| compound | space group | system | theory | remark | calculated Eg^dir [eV] | lab value |
|---|---|---|---|---|---|---|
| hexagonal Al1 La2 O6 Sc1 | #187 | at the lattice parameters of Y2ScAlO6 | PBEsol | - | 3.381 | - |
| Dion–Jacobson RbLaTa2O7 | - | under biaxial strain of +3% in the (110) plane, other dimensions fixed | HSE06@PBE | - | 4.310 | - |
| BaPbHf2O6 | P4/mmm | -3% biaxial strain in the (001) plane, other dimensions held | PBE0@PBE | - | 5.587 | - |
| alpha-quartz SiO2 | #154 | - | GW (G0W0 from PBE) | - | 9.067 | SiO2 (P42/mnm): optical gap = 8.75 eV (single crystal, 290 K, optical absorption threshold) |
| monoclinic ordered W0.5Mo0.5S2 | #6 | - | r2SCAN+rVV10 | - | 1.728 | W0.5Mo0.5S2 (alloy, 2H, P63/mmc): smallest direct gap = 1.94 eV (80 K, reflectance spectroscopy) |
| PbFBr | P4/nmm | on the lattice of PbFCl | PBE0 | - | 4.293 | - |
| monoclinic ordered RuGe0.5Si0.5 | #4 | under biaxial strain of -3% in the (001) plane, other dimensions fixed | PBE | doubtful: the gap is so narrow that the bands may be crossed or inverted | 0.238 | unstrained RuGe0.5Si0.5 (alloy, P213): band gap = 0.2 eV (electrical transport) |
| wurtzite InP | - | - | PW91 | - | 0.681 | InP (P63mc): band gap = 1.42 eV (nanostructure, 300 K, photoluminescence) |